Formula	Symmetry	Case	Method	Remark	Maximum zone-center phonon frequency (no LO-TO splitting) [cm^-1]	expt.
AlGa3P2Sb2	No. 156	-	PBEsol	without LO-TO splitting	411	-
VCo	Pm-3m	on the lattice of VRu	r2SCAN	without LO-TO splitting	200	-
pyrite-type MgO2	-	-	PET-OMAD-S (machine-learned potential)	without LO-TO splitting	901	-
T′-CuLa2O4	No. 139	-2.25% biaxial strain in the (100) plane, other dimensions held	PBEsol	without LO-TO splitting	523	unstrained CuLa2O4 (Cmce): highest zone-centre phonon = 684 cm⁻¹ (10 K, infrared reflectance with Kramers-Kronig analysis)
BeBaSbH	No. 156	on the lattice of SrBeSbH	r2SCAN	without LO-TO splitting	1575	-
Al2Ag2La	No. 139	-	r2SCAN	without LO-TO splitting	336	-
InYO3	No. 194	on the lattice of LaInO3	PBEsol	without LO-TO splitting	565	unstrained InYO3 (P63cm): highest zone-centre phonon = 611 cm⁻¹ (powder, 295 K, Raman)
PtNb	No. 51	-0.8% uniaxial strain along [001]	r2SCAN	without LO-TO splitting	213	-
ZnHgSSe	No. 160	-1.5% biaxial strain in the (0001) plane	PET-OMAD-S (machine-learned potential)	without LO-TO splitting	299	-
Mo2Ru4IrAl	R-3m	-	MACE-MPA-0 (machine-learned potential)	without LO-TO splitting	420	-
InGaAl2Sb4	Amm2	-	r2SCAN	without LO-TO splitting	324	-
YSc2InN4	Cmmm	+0.5% biaxial strain in the (001) plane	PBEsol	without LO-TO splitting	618	-